Computed values

Formula; Symmetry; Theory; Vickers hardness predicted by an empirical model [GPa]; Isotropic aggregate VP [km s⁻¹]; Polycrystalline shear wave velocity [km s⁻¹]; Debye temperature from elastic constants [K]; experiment
zinc-blende SiGe; F4̄3m, no. 216; vdW-DF-C09; 8.434; 6.303; 3.822; 449.7; -
zinc-blende indium mononitride; -; PBEsol; 7.965; 5.454; 2.767; 370.1; InN (P63mc): nanoindentation hardness 8.8 GPa (295 K, nanoindentation on the basal faces), Debye temperature 660 K (calorimetric, fit over narrow temperature range, heat capacity Debye fit)